DFT results

| crystal | symmetry | case | lab value | method | volume [Å³ per atom] |
|---|---|---|---|---|---|
| natrite (Na<sub>2</sub>CO<sub>3</sub>) | - | under uniaxial strain of +3% in the [001] direction | unstrained Na2CO3 (C2/m): volume = 11.56 Å³/atom (295 K, diffraction) | PET-OMat-S (machine-learned potential) | 12 |
| trigonal Te | - | under uniaxial strain of -1.6% in the [11-20] direction | unstrained Te (P3221): volume = 33.77 Å³/atom (diffraction) | WC | 32 |
| LiCl | P6<sub>3</sub>mc, hexagonal | - | LiCl (Fm-3m): volume = 17.00 Å³/atom (diffraction) | GGA-PBEsol | 20 |
| Pb2SnS2Se | I4mm | +1.5% uniaxial strain along [100] | - | r2SCAN+rVV10 | 27 |
| Ca5Cl2Br8 | P4/n | - | - | PET-OMAD-S (machine-learned potential) | 27 |
| Ta2VN3 | P-6 | - | - | GGA-PBE | 11 |
| anatase (TiO<sub>2</sub>) | - | biaxially strained by -1% in the (001) plane | unstrained TiO2 (I41/amd): volume = 11.37 Å³/atom (298 K, diffraction) | Buckingham (force field) | 11 |
| Cr2AsBr2I | Pmm2 | - | - | LDA | 24 |
| MgCdSTe | P3m1 | +3% biaxial strain in the (0001) plane | - | PW91 | 31 |
| 21R-SiC | R3m, rhombohedral | under uniaxial strain of -0.75% in the [0001] direction | unstrained SiC (P3m1): volume = 10.35 Å³/atom (diffraction) | GGA-PBE | 10 |
| ordered BaSi<sub>0.5</sub>Ge<sub>0.5</sub>F<sub>6</sub> | C2/m, monoclinic | - | - | PET-MAD-S 1.6 (machine-learned potential) | 13 |
| ordered Cd<sub>0.5</sub>Zn<sub>0.5</sub>S<sub>0.5</sub>Se<sub>0.5</sub> | P3m1, trigonal | - | - | GGA-PBE | 25 |